Simulation summary

formula & space group & system & theory & calculated energy band gap [eV] & measured \\
\hline
GaSeBr & P21/m & on the lattice of GaSeCl & r2SCAN+D3(BJ) & 2.01 & - \\
Zr$_{5}$MoN$_{6}$ & P-6m2, no. 187 & - & HSEsol & 0.00 & - \\
ordered Ga$_{0.4}$Al$_{0.6}$N & Imm2, no. 44 & under 5 GPa pressure & DFT (PBEsol) & 3.18 & Ga0.4Al0.6N (alloy, P63mc): band gap = 5.0 eV (film, 10 K, band-edge photoluminescence peak) \\
NbO & Pm-3m, no. 221 & - & HSE06 hybrid DFT & 0.00 & band gap = 0 eV (a metal, no gap) \\
RbBrF$_{6}$ & R-3m, no. 166 & biaxial ε$_{∥}$ = -1.5%, (10-10) plane & HSE06 hybrid DFT & 5.32 & - \\
2H-WSe$_{2}$ & P6$_{3}$/mmc, no. 194 & under 1.5 GPa pressure & DD-r2SCANH & 1.32 & WSe2 (P63/mmc): band gap = 1.2 eV (n-type) \\
CdI2-type HfS$_{2}$ & - & biaxial ε$_{∥}$ = -0.75%, (0001) plane & HSE06+D3(BJ) & 1.79 & unstrained HfS2 (1T octahedral layered, P-3m1): band gap = 1.96 eV \\
LaFeCoP$_{2}$ & I-4m2, no. 119 & - & r2SCAN meta-GGA & 0.00 & - \\
MgInAlO$_{4}$ & R3m, no. 160 & +3% strain along the [0001] axis, no transverse cell relaxation & mBJ & 4.39 & - \\
BaSr$_{2}$Tl$_{3}$S$_{3}$Cl$_{3}$ & Cm, no. 8 & - & AM05 & 2.66 & - \\
SrTiIrGa & F-43m, no. 216 & - & BLYP & 0.38 & - \\
Zn$_{2}$Mg$_{2}$SeTe$_{3}$ & R3m, no. 160 & same cell size and shape as Cd$_{2}$Mg$_{2}$SeTe$_{3}$ & DD-RSH-CAM & 2.47 & - \\
HfAu$_{2}$ & P6/mmm, no. 191 & same cell size and shape as HfCu$_{2}$ & HSE06 hybrid DFT & 0.00 & - \\
Cd$_{2}$HgSeTe$_{2}$ & Cm, no. 8 & - & HSE06 hybrid DFT & 0.87 & - \\
Ag$_{2}$CdSnS$_{4}$ & Pm, no. 6 & uniaxial [100] strain of +4.5% & HSE12s & 0.58 & - \\
half-Heusler NaMgP & F-43m & - & M08-HX & 4.05 & - \\
Ag3AuTeSe & R3 & - & M08-HX & 3.67 & - \\
InGa$_{2}$AlP$_{4}$ & Pmm2, no. 25 & - & GW (G0W0@PBEsol) & 2.06 & - \\
AgAlS$_{2}$ & R-3m, no. 166 & - & HSE06 hybrid DFT & 2.65 & AgAlS2 (I-42d): band gap = 3.13 eV (single crystal, room-temperature gap) \\
Pt$_{3}$RhCu$_{2}$Al$_{6}$ & I4mm, no. 107 & - & HSE06 hybrid DFT & 0.00 & - \\
TaNb3AsBi3 & Pmm2 & - & HSE06 hybrid DFT & 0.00 & - \\
InGaZnO$_{4}$ & R3m, no. 160 & biaxial ε$_{∥}$ = +2%, (0001) plane & HSE06 hybrid DFT & 2.92 & unstrained InGaZnO4 (R-3m): band gap = 3.27 eV (powder, optical gap) \\
MgLi$_{2}$SiTe$_{4}$ & I-42m, no. 121 & uniaxial [100] strain of -2% & DFT (PBEsol) & 1.45 & - \\
ScZn$_{2}$Si & P4/mmm, no. 123 & - & r2SCAN meta-GGA & 0.00 & - \\
rhombohedral LaAlO$_{3}$ & R-3c, no. 167 & biaxial ε$_{∥}$ = +1.6%, (10-10) plane & B3LYP & 5.69 & unstrained LaAlO3 (R-3c): band gap = 5.6 eV (single crystal, optical measurement) \\
Ca$_{2}$AlVO$_{6}$ & Fm-3m, no. 225 & - & DFT-LDA & 1.17 & - \\
TiPt$_{5}$P & P4/mmm, no. 123 & - & LDA (VWN) & 0.00 & - \\
LiScIrP & F-43m & - & HSEsol & 0.63 & - \\
Ba3SSe2 & P-3m1 & - & r2SCAN meta-GGA & 2.41 & - \\
BaAu$_{3}$Si & R3m, no. 160 & - & PBEsol+D3 & 0.00 & - \\
ferroelectric LiNbO$_{3}$ & - & biaxial ε$_{∥}$ = +1%, (0001) plane & MN12-SX & 5.35 & unstrained LiNbO3 (R3c): optical gap = 3.68 eV (direct, stoichiometric composition) \\
Ca$_{3}$Ag$_{2}$Cu & Cmmm, no. 65 & - & HSE06 hybrid DFT & 0.00 & - \\